We ran r2SCAN+rVV10 on Sr5Sb3F (I4/mcm, #140) and found that its incompressibility is 37 GPa. We ran r2SCAN shifted to the HSE06 gap on Zn3TeO6 (R-3, #148) and found that its long-wavelength limit of the optical refractive index n∞ is 1.93, its electronic dielectric constant is 3.71, its optical constant n at 589 nm is 1.96, its long-wavelength birefringence is 0.004, its birefringence at 589 nm is 0.004 and its Abbe number Vd is 35. When Th4Sb3N4 (Amm2, #38) is calculated with DFT (r2SCAN), the spectral width of the hyperbolic regime is 0.94 eV and the average imaginary part of the interband relative permittivity (800–2500 nm) is 9.7. We ran r2SCAN+rVV10 shifted to the HSE06 gap on Na2Bi2US6 (C2/m) and found that its refractive index along c* at a wavelength of 589 nm is 2.40, its real part of the refractive index for E ∥ b at 589 nm is 2.69 and its RI at 589 nm (along a) is 2.75. When C4H16Cl4N2O2Pd (P21/c, #14) is calculated with r2SCAN+rVV10, the electron effective mass mn* (density of states) is 23 m0, the effective density of states for electrons at T = 300 K is 2.8e+21 per cm³, the ΔE to next CB is 0.00 eV, the valence-band hole effective mass is 6.9 m0, the DOS effective mass m*_DOS (holes) is 7.3 m0 and the Nv at 300 K is 4.9e+20 per cm³. We ran r2SCAN+U shifted to the HSE06 gap on YCrUO6 (P-31c) and found that its long-wavelength limit of the optical refractive index n∞ is 2.10, its electronic dielectric constant is 4.43, its optical constant n at 589 nm is 2.17, its long-wavelength birefringence is 0.169, its birefringence at 589 nm is 0.190 and its Abbe number Vd is 24. In the lab, Ba9Nb2O(CN2)N8 (P-1) shows a volume of 20.44 Å³/atom (diffraction). When Ba9Nb2O(CN2)N8 (P-1, #2) is calculated with DFT (r2SCAN), the V/N is 20.6 Å³/atom. When YAgSn (P63mc) is calculated with DFT (r2SCAN), the DOS at EF with SOC is 0.12 per eV per atom. We ran r2SCAN+rVV10 on Sc2TiTe4 (C2/m, #12) and found that its enthalpy of formation is -1.27 eV/atom. We ran r2SCAN+rVV10 on Fr4AlSbCl12 (P4/mmm, #123) and found that its average QTAIM charge of Fr is 0.88 e, its average QTAIM charge of Al is 2.47 e, its average QTAIM charge of Sb is 2.34 e and its average QTAIM charge of Cl is -0.69 e. We ran DFT (r2SCAN) on La2Rh3ZnSn4 (P-4m2, #115) and found that its Fermi-level density of states is 0.58 per eV per atom. When AcCrMoO6 (P312, #149) is calculated with r2SCAN+U, the magnitude of ms(Cr) with SOC is 2.40 Bohr magnetons and the net μ_spin (SOC) is 3.00 μB per formula unit. We ran DFT (r2SCAN) on La5PdGa4 (P4/mmm, #123) and found that its enthalpy of formation is -0.64 eV/atom. When Ni4PdCu7 (P-1, #2) is calculated with DFT (r2SCAN), the Ni 3d orbital occupancy per atom is 8.9, the Ni 3d-band center vs. EF (occupied states) is -1.63 eV, the Pd 4d orbital occupancy per atom is 9.5, the Pd 4d-band center vs. EF (occupied states) is -3.33 eV, the Cu 3d orbital occupancy per atom is 9.8 and the Cu 3d-band center vs. EF (occupied states) is -2.88 eV. We ran DFT (r2SCAN) on DyPt2In (P63/mmc, #194) and found that its spectral width of the hyperbolic regime is 0.00 eV and its average imaginary part of the interband relative permittivity (800–2500 nm) is 38. We ran DFT (r2SCAN) on CaYIn2 (P4/mmm, #123) and found that its elastic stiffness constant C11 is 63.8 GPa, its elastic stiffness constant C12 is 41.2 GPa, its elastic stiffness constant C13 is 41.4 GPa, its elastic stiffness constant C33 is 60.4 GPa, its elastic stiffness constant C44 is 44.1 GPa and its elastic stiffness constant C66 is 47.9 GPa. When Ca2TiVO6 (C2/m, #12) is calculated with r2SCAN+U, the V/N is 11.0 Å³/atom. When K3AuO2 (P42/mnm, #136) is calculated with DFT (r2SCAN), the first-neighbor distance r(Au–O) is 1.99 Å and the first-neighbor distance r(K–O) is 2.44 Å. When K2Fe2O(C2O4)2Cl2·4H2O (Fdd2, #43) is calculated with r2SCAN+U+rVV10, the net magnetization is 0.00 μB per atom. When Li6FeH8 (Fm-3m, #225) is calculated with DFT (r2SCAN), the V/N is 7.9 Å³/atom. When CrSn(BO3)2 (P-1) is calculated with r2SCAN+U, the elastic stiffness constant C11 is 365 GPa, the elastic stiffness constant C12 is 114 GPa, the elastic stiffness constant C13 is 105 GPa, the elastic stiffness constant C22 is 260 GPa, the elastic stiffness constant C23 is 85.8 GPa and the elastic stiffness constant C33 is 182 GPa. When Ce3Am2O10 (C2/m, #12) is calculated with DFT (r2SCAN), the Am 5f orbital occupancy per atom is 5.9, the occupied Am 5f band center relative to the valence band maximum is -1.16 eV, the O 2p orbital occupancy per atom is 4.6 and the occupied O 2p band center relative to the valence band maximum is -2.61 eV. We ran DFT (r2SCAN) on Ba2Rh2Ge (C2/c, #15) and found that its enthalpy of formation is -0.50 eV/atom. When C12H22Cl2MgN10O6 (P-1) is calculated with r2SCAN+rVV10, the electron effective mass m* is 9.80 m0. When LaSc5In6 (Immm, #71) is calculated with DFT (r2SCAN), the Fermi-level density of states is 0.57 per eV per atom. When RbAuBr2Cl2 (C2/c) is calculated with r2SCAN+rVV10, the valence-band separation Ev1 − Ev2 is 0.00 eV. We ran DFT (r2SCAN) on Y4PSe3 (Cmmm, #65) and found that its reflectance trough wavelength is 500 nm and its reflectivity at the bottom of the spectral dip is 10 %. We ran r2SCAN+rVV10 on KAuGeS3 (P21/c, #14) and found that its hull distance is 0.0 meV per atom, its cohesive energy per atom is 3.71 eV/atom, its volumetric mass density is 4.52 g/cm^3 and its DFT+SOC formation energy is -0.703 eV/atom. We ran DFT (r2SCAN) on Sr3Ag2In (P4/mmm, #123) and found that its V/N is 30.8 Å³/atom. When Na2RaP2 (I4/mmm) is calculated with r2SCAN+rVV10 shifted to the HSE06 gap, the index of refraction at 589 nm for light polarized perpendicular to the c-axis is 2.78 and the refractive index nc at 589 nm is 3.03. We ran DFT (r2SCAN) on Nb2Co2GaBi (I-42d, #122) and found that its incompressibility is 163 GPa. When Ta3Se4 (P63/m, #176) is calculated with DFT (r2SCAN), the Ta 5d orbital occupancy per atom is 4.1, the Ta 5d-band center vs. EF (occupied states) is -2.89 eV, the Se 4p orbital occupancy per atom is 4.4 and the Se 4p-band center vs. EF (occupied states) is -4.31 eV.